According to rigid-ion Morse (force field), rutile GeO₂ ((110)-plane biaxial strain: +0.75%) has a softest optical mode frequency at q = 0 (negative if unstable) of 211.0 cm^-1. At the r²SCAN level, CoPdGeSi in No. 6 shows an electronic density of states near the Fermi level (within about 0.2 eV) of 0.289 states/eV per atom. At the EAM (force field) level, L10 NiCu in P4/mmm (-0.8% biaxial strain in the (001) plane) shows an average volume per atom of 11 Å³ per atom. At the r²SCAN level, NbMnBi₃O₉ in No. 4 shows a net spin moment of 0.2 Bohr magnetons per atom. At the r2SCAN+rVV10 level, α-SnO (input structure in space group P4/nmm) shows an average volume per atom of 17 Å³ per atom. As measured, it has a volume of 18.13 Å³/atom (296 K, diffraction). At the MACE-MPA-0 (machine-learned potential) level, Pd₂Co₅Ni in No. 156 (remark: without LO-TO splitting) shows an ω_max(Γ) of 246 cm^-1. At the GGA-PBE level, TaNb3P4 in Pm (+0.5% uniaxial strain along [001]) shows a calculated bandgap energy of 0.0 eV. At the r2SCAN+rVV10 level, TaMoCN in P3m1 shows a DOS(EF) of 0.230 states/eV per atom and an average Fermi velocity of 3.652 10⁵ m/s. At the GFN1-xTB (tight binding) level, Ga2AlPAs2 in C2 shows a softest optical mode frequency at q = 0 (negative if unstable) of 64.61 cm^-1. At the GGA-PBE level, low-temperature Ir₂LaSi₂ shows a calculated bandgap energy of 0.0 eV. In experiments on Ir2LaSi2 (P4/nmm), the band gap is 0 eV (a metal, no gap). At the GGA-PBE level, ZrHfBa₂S₆ in No. 164 (fixed Ba₂HfZrSe₆ cell) shows a mean nearest-neighbour (NN) spacing of 2.742 Å and an average of the 2 shortest interatomic distances from the S site of 2.582 Å. According to DFT-LDA, C in No. 227 ((001)-plane biaxial strain: -0.5%) has a calculated bandgap energy of 4.0 eV. In the lab, unstrained C (diamond II, Fd-3m) shows a band gap of 5.47 eV. At the GGA-PBE level, Nb₂TaNa₃O₉ in No. 164 ((0001)-plane biaxial strain: +1%) shows an average volume per atom of 13 Å³ per atom. At the TPSS level, ordered In₀.₅Al₀.₅Sb in No. 156 (remark: doubtful: it includes the strain energy of another functional's geometry) shows a formation energy from the elements of -0.1 eV per atom. According to HSEsol, FeInO₃ in No. 221 has a net spin moment of 0.9 Bohr magnetons per atom. According to GFN1-xTB (tight binding), SnGe in P63mc has an average volume per atom of 28 Å³ per atom. At the GGA-PBEsol level, LuGaO3 in P3m1 (-3.6% biaxial strain in the (0001) plane, other dimensions held) shows an E_strain of 45.33 meV atom⁻¹. At the PBE+D3(BJ) level, MgSnO2 in P4mm (at 2 GPa) shows a lattice parameter a of 3.846 Å, a unit-cell parameter c of 4.289 Å, a theoretical density of 4.580 g/cm3, a mean nearest-neighbour (NN) spacing of 2.051 Å, a shortest bond length from Sn to its first coordination sphere of 2.206 Å and a maximum first-shell Sn–neighbour separation r_max of 2.206 Å. According to GGA-PBE, MnVO3 in R-3 (on the lattice of MnNiO3) has a mean nearest-neighbour (NN) spacing of 1.899 Å and an average of the 6 shortest interatomic distances from the V site of 1.946 Å. According to MACE-MPA-0 (machine-learned potential), Ru₇Nb₂Ta₅ in No. 123 ((001)-plane biaxial strain: +1.5%) has an E_strain of 6.555 meV atom⁻¹ and a mean in-plane stress σ∥ (positive = tensile) of 4.041 GPa. According to MACE-MPA-0 (machine-learned potential), 2H-ScCuO₂ in No. 194 (fixed CuInO₂ cell) (remark: without LO-TO splitting) has an ω_max(Γ) of 620 cm^-1. At the MACE-MPA-0 (machine-learned potential) level, a sheet of Pd5AlI2 (-1.5% uniaxial strain in its plane, at right angles to a shortest lattice vector) shows a softest optical mode frequency at q = 0 (negative if unstable) of 53.72 cm^-1. According to GGA-PBE, GeSi₂O₆ in No. 21 has a lattice parameter a of 5.168 Å, a length of lattice vector b of 9.105 Å, a unit-cell parameter c of 5.697 Å, a theoretical density of 2.785 g/cm3 and a mean nearest-neighbour (NN) spacing of 1.638 Å. According to SevenNet-l3i5 (machine-learned potential), PtAuIn2Ge2 in R-3m (+0.8% uniaxial strain along [11-20]) has an E_strain of 0.152 meV atom⁻¹ and a σ (uniaxial, tension positive) of 0.267 GPa.